Simulation summary

Task: estimate the HSE06 hybrid DFT result for the (100) surface of CaFeSn3 [I4mm] (7.1 Å film) (remark: doubtful).
Answer: N(E) within ~0.2 eV of EF 0.323 states/eV per atom and spin polarization ratio near the Fermi energy 10.98 %

Task: estimate the DFT (PBEsol) result for Cs2LiFeCl6 [Fm-3m] (remark: not the ground state).
Answer: bulk modulus 25 GPa

Task: estimate the r2SCAN+rVV10 result for hexagonal MgB2.
Answer: E_form -0.2 eV atom⁻¹
In the lab, MgB2 (P6/mmm) shows a formation enthalpy of -51.5 kJ/mol (calorimetry).

Task: estimate the DFT (PBEsol) result for a neutral N interstitial defect in IrRh2CoO8 [Cmmm] (24-atom cell, from the pure elements).
Answer: formation energy E_f 3.4 eV

Q: What does HSE06 hybrid DFT give for Mg2CoAs2O8 [P-1]?
A: The magnetization M is 0.2 Bohr magnetons per atom.

Q: What does r2SCAN meta-GGA give for Ta substituting for Bi in La2BiO2 [I4/mmm] (1 in 5)?
A: The mean distance between the dopant and its 20 nearest neighbours is 3.876 Å and the relative change in mean atomic volume is 5.415 %.

Task: estimate the DFT (PBEsol) result for AgCo4MnTe7Se [R3m].
Answer: atomic volume 22 Å3/atom

Task: estimate the r2SCAN meta-GGA result for a neutral Cu monovacancy in RbCuC2 [P4_2/mmc] (32-atom cell).
Answer: mean radial shift ⟨Δr⟩ of the defect's first neighbours (negative if inward) -0.022 Å and maximum host-atom displacement 0.164 Å